Calculated properties

berndtite (SnS2) (P-3m1), (0001) biaxial strain, ε = -1% / PBEsol on HSE06 bands + spin-orbit coupling / mean mobility of electrons over crystal directions at 300 K 71.13 cm²/Vs / μn (∥ strain plane, avg., 300 K) 77.39 cm²/Vs / electron mobility μe normal to the strain plane at 300 K 58.61 cm²/Vs / μh (300 K, directional average) 12.74 cm²/Vs / average hole mobility in the strained plane at 300 K 7.210 cm²/Vs / p-type carrier mobility at 300 K, perpendicular to the plane of applied strain 23.79 cm²/Vs [measured: SnS2 (P-3m1): electron mobility 46 cm²/(V s) (single crystal, 298 K, n-type, vapor transport, annealed 500 C in sulfur)]
B3 ZnO / PBEsol on HSE06 bands + spin-orbit coupling / mean mobility of electrons over crystal directions at 300 K 308.6 cm²/Vs [measured: ZnO (adamantine, P63mc): electron mobility 200 cm²/(V s) (300 K, Hall mobility)]
BaGaGeH (P3m1) / PBEsol on HSE06 bands + spin-orbit coupling / mean mobility of electrons over crystal directions at 300 K 313.6 cm²/Vs / μe,ab (300 K) 423.7 cm²/Vs / c-axis electron mobility at 300 K 93.42 cm²/Vs / μh (300 K, directional average) 262.9 cm²/Vs / 300 K ab-plane hole mobility μh 327.5 cm²/Vs / c-axis hole mobility at 300 K 133.7 cm²/Vs
InGaN2 (R-3m), +2% uniaxial strain along [0001] / PBEsol on HSE06 bands + spin-orbit coupling / mean mobility of electrons over crystal directions at 300 K 569.6 cm²/Vs / electron mobility along the stress direction at 300 K 590.2 cm²/Vs / average electron mobility perpendicular to the stress at 300 K 559.3 cm²/Vs / μh (300 K, directional average) 58.29 cm²/Vs / μp (∥ stress, 300 K) 38.67 cm²/Vs / mean hole mobility transverse to the applied stress at 300 K 68.10 cm²/Vs
zinc-blende CdTe (F-43m), -2.4% biaxial strain in the (001) plane / PBEsol on HSE06 bands + spin-orbit coupling / mean mobility of electrons over crystal directions at 300 K 1338 cm²/Vs / μn (∥ strain plane, avg., 300 K) 1345 cm²/Vs / electron mobility μe normal to the strain plane at 300 K 1324 cm²/Vs / μh (300 K, directional average) 180.2 cm²/Vs / average hole mobility in the strained plane at 300 K 206.1 cm²/Vs / p-type carrier mobility at 300 K, perpendicular to the plane of applied strain 128.6 cm²/Vs [measured: unstrained CdTe (F-43m): hole mobility 100 cm²/(V s) (295 K); unstrained CdTe (zincblende, F-43m): electron mobility 1000 cm²/(V s) (300 K)]
ZnTe (F-43m), -1.2% biaxial strain in the (001) plane / PBEsol on HSE06 bands + spin-orbit coupling / mean mobility of electrons over crystal directions at 300 K 1459 cm²/Vs / μn (∥ strain plane, avg., 300 K) 1462 cm²/Vs / electron mobility μe normal to the strain plane at 300 K 1454 cm²/Vs / μh (300 K, directional average) 219.6 cm²/Vs / average hole mobility in the strained plane at 300 K 241.0 cm²/Vs / p-type carrier mobility at 300 K, perpendicular to the plane of applied strain 176.7 cm²/Vs [measured: ZnTe (F-43m): hole mobility 0.01 m²/(V s) (300 K, p-type); unstrained ZnTe (zincblende, F-43m): electron mobility 340 cm²/(V s) (300 K)]
zinc-blende BP (F-43m), at 10 GPa / PBEsol on HSE06 bands + spin-orbit coupling / mean mobility of electrons over crystal directions at 300 K 1260 cm²/Vs / μh (300 K, directional average) 929.1 cm²/Vs [measured: BP (F-43m) at ambient pressure: electron mobility 40 cm²/(V s) (300 K); BP (sphalerite, low-temperature, F-43m) at ambient pressure: hole mobility 70 cm²/(V s) (298 K)]
BN (P-6m2), initial space group P-6m2 / PBEsol on HSE06 bands + spin-orbit coupling / mean mobility of electrons over crystal directions at 300 K 35.17 cm²/Vs / μe,ab (300 K) 50.74 cm²/Vs / c-axis electron mobility at 300 K 4.030 cm²/Vs / μh (300 K, directional average) 91.47 cm²/Vs / 300 K ab-plane hole mobility μh 132.9 cm²/Vs / c-axis hole mobility at 300 K 8.559 cm²/Vs [measured: BN (F-43m): electron mobility 825 cm²/(V s) (295 K, Hall mobility, Hall effect); BN (cubic, F-43m): electron mobility 200 cm²/(V s) (300 K), hole mobility 500 cm²/(V s) (5e+18 carriers per cm³, Hall mobility, p-type), hole mobility 500 cm²/(V s) (300 K, p-type, acceptor concentration 5e18 cm-3), hole mobility 500 cm²/(V s) (300 K)]
AlBP2 (P3m1) / PBEsol on HSE06 bands + spin-orbit coupling / mean mobility of electrons over crystal directions at 300 K 618.7 cm²/Vs / μe,ab (300 K) 557.6 cm²/Vs / c-axis electron mobility at 300 K 740.8 cm²/Vs / μh (300 K, directional average) 285.1 cm²/Vs / 300 K ab-plane hole mobility μh 350.8 cm²/Vs / c-axis hole mobility at 300 K 153.6 cm²/Vs
InAlO3 (R3m), (0001) biaxial strain, ε = -1.2% / PBEsol on HSE06 bands + spin-orbit coupling / mean mobility of electrons over crystal directions at 300 K 329.5 cm²/Vs / μn (∥ strain plane, avg., 300 K) 338.7 cm²/Vs / electron mobility μe normal to the strain plane at 300 K 311.2 cm²/Vs
alpha-Zr2N2S / PBEsol on HSE06 bands + spin-orbit coupling / mean mobility of electrons over crystal directions at 300 K 206.2 cm²/Vs / μe,ab (300 K) 245.8 cm²/Vs / c-axis electron mobility at 300 K 126.9 cm²/Vs / μn (∥ strain plane, avg., 300 K) 245.8 cm²/Vs / electron mobility μe normal to the strain plane at 300 K 126.9 cm²/Vs / μh (300 K, directional average) 207.9 cm²/Vs
GaP, (001) biaxial strain, ε = +0.8% / PBEsol on HSE06 bands + spin-orbit coupling / mean mobility of electrons over crystal directions at 300 K 443.0 cm²/Vs / μn (∥ strain plane, avg., 300 K) 595.8 cm²/Vs / electron mobility μe normal to the strain plane at 300 K 137.6 cm²/Vs / μh (300 K, directional average) 336.8 cm²/Vs / average hole mobility in the strained plane at 300 K 308.6 cm²/Vs / p-type carrier mobility at 300 K, perpendicular to the plane of applied strain 393.1 cm²/Vs [measured: GaP (zincblende, F-43m): electron mobility 160 cm²/(V s) (300 K, donor density about 1e17 cm-3); unstrained GaP (zincblende, F-43m): hole mobility 150 cm²/(V s) (300 K)]
AlBNAs (R3m), -1% [0001] uniaxial strain / PBEsol on HSE06 bands + spin-orbit coupling / mean mobility of electrons over crystal directions at 300 K 383.7 cm²/Vs / electron mobility along the stress direction at 300 K 418.4 cm²/Vs / average electron mobility perpendicular to the stress at 300 K 366.4 cm²/Vs
LiC (Immm) / PBEsol on HSE06 bands + spin-orbit coupling / mean mobility of electrons over crystal directions at 300 K 89.46 cm²/Vs / μn (∥ strain plane, avg., 300 K) 82.91 cm²/Vs / electron mobility μe normal to the strain plane at 300 K 102.6 cm²/Vs
Cd2STe (P-4m2), -0.75% biaxial strain in the (001) plane / PBEsol on HSE06 bands + spin-orbit coupling / mean mobility of electrons over crystal directions at 300 K 671.8 cm²/Vs / μn (∥ strain plane, avg., 300 K) 672.9 cm²/Vs / electron mobility μe normal to the strain plane at 300 K 669.7 cm²/Vs / μh (300 K, directional average) 123.8 cm²/Vs / average hole mobility in the strained plane at 300 K 154.2 cm²/Vs / p-type carrier mobility at 300 K, perpendicular to the plane of applied strain 63.22 cm²/Vs
zinc-blende ZnS / PBEsol on HSE06 bands + spin-orbit coupling / mean mobility of electrons over crystal directions at 300 K 458.8 cm²/Vs / μh (300 K, directional average) 47.51 cm²/Vs [measured: electron mobility 165 cm²/(V s) (cubic, 300 K), hole mobility 10 cm²/(V s) (β, zincblende)]
ordered Mg0.5Zn0.5O (P-4m2), (100) biaxial strain, ε = -1.6% / PBEsol on HSE06 bands + spin-orbit coupling / mean mobility of electrons over crystal directions at 300 K 178.8 cm²/Vs / μn (∥ strain plane, avg., 300 K) 172.4 cm²/Vs / electron mobility μe normal to the strain plane at 300 K 191.6 cm²/Vs
In2AlN3 (P-3m1), +2.4% uniaxial strain along [0001] / PBEsol on HSE06 bands + spin-orbit coupling / mean mobility of electrons over crystal directions at 300 K 1373 cm²/Vs / electron mobility along the stress direction at 300 K 1496 cm²/Vs / average electron mobility perpendicular to the stress at 300 K 1311 cm²/Vs / μh (300 K, directional average) 24.44 cm²/Vs / μp (∥ stress, 300 K) 15.03 cm²/Vs / mean hole mobility transverse to the applied stress at 300 K 29.15 cm²/Vs
B3N2P (I-4m2), (100) biaxial strain, ε = +2% / PBEsol on HSE06 bands + spin-orbit coupling / mean mobility of electrons over crystal directions at 300 K 397.1 cm²/Vs / μn (∥ strain plane, avg., 300 K) 399.8 cm²/Vs / electron mobility μe normal to the strain plane at 300 K 391.6 cm²/Vs / μh (300 K, directional average) 84.42 cm²/Vs / average hole mobility in the strained plane at 300 K 7.377 cm²/Vs / p-type carrier mobility at 300 K, perpendicular to the plane of applied strain 238.5 cm²/Vs
3C-SiC (F-43m), -1% uniaxial strain along [110] / PBEsol on HSE06 bands + spin-orbit coupling / mean mobility of electrons over crystal directions at 300 K 2218 cm²/Vs / electron mobility along the stress direction at 300 K 1892 cm²/Vs / average electron mobility perpendicular to the stress at 300 K 2382 cm²/Vs / μh (300 K, directional average) 314.2 cm²/Vs / μp (∥ stress, 300 K) 638.0 cm²/Vs / mean hole mobility transverse to the applied stress at 300 K 152.2 cm²/Vs [measured: unstrained SiC (3C, F-43m): electron mobility 1000 cm²/(V s) (300 K, Hall mobility), hole mobility 100 cm²/(V s) (298 K)]
zinc-blende BeS (F-43m), -1.5% uniaxial strain along [111] / PBEsol on HSE06 bands + spin-orbit coupling / mean mobility of electrons over crystal directions at 300 K 596.6 cm²/Vs / electron mobility along the stress direction at 300 K 584.6 cm²/Vs / average electron mobility perpendicular to the stress at 300 K 602.6 cm²/Vs / μh (300 K, directional average) 271.9 cm²/Vs / μp (∥ stress, 300 K) 565.2 cm²/Vs / mean hole mobility transverse to the applied stress at 300 K 125.2 cm²/Vs
ordered Ga0.5Al0.5N (P4/mmm), (001) biaxial strain, ε = -1.2% / PBEsol on HSE06 bands + spin-orbit coupling / mean mobility of electrons over crystal directions at 300 K 938.8 cm²/Vs / μn (∥ strain plane, avg., 300 K) 888.7 cm²/Vs / electron mobility μe normal to the strain plane at 300 K 1039 cm²/Vs [measured: Ga0.5Al0.5N (alloy, P63mc): electron mobility 33.6 cm²/(V s) (film, doped, 1.4e+18 carriers per cm³, 295 K, Hall mobility, van der Pauw Hall effect)]
AlAs, (110) biaxial strain, ε = -1.6% / PBEsol on HSE06 bands + spin-orbit coupling / mean mobility of electrons over crystal directions at 300 K 539.9 cm²/Vs / μn (∥ strain plane, avg., 300 K) 370.4 cm²/Vs / electron mobility μe normal to the strain plane at 300 K 878.8 cm²/Vs / μh (300 K, directional average) 335.9 cm²/Vs / average hole mobility in the strained plane at 300 K 447.9 cm²/Vs / p-type carrier mobility at 300 K, perpendicular to the plane of applied strain 112.0 cm²/Vs [measured: unstrained AlAs (cubic, F-43m): electron mobility 180 cm²/(V s) (300 K); unstrained AlAs (zincblende, F-43m): hole mobility 100 cm²/(V s)]
rutile SnO2, initial structure: rutile / PBEsol on HSE06 bands + spin-orbit coupling / mean mobility of electrons over crystal directions at 300 K 340.1 cm²/Vs / μe,ab (300 K) 291.2 cm²/Vs / c-axis electron mobility at 300 K 437.8 cm²/Vs [measured: electron mobility 250 cm²/(V s) (bulk, approximate value), electron mobility 240 cm²/(V s) (approximate), electron mobility 240 cm²/(V s) (rutile, single crystal, 300 K, Hall mobility)]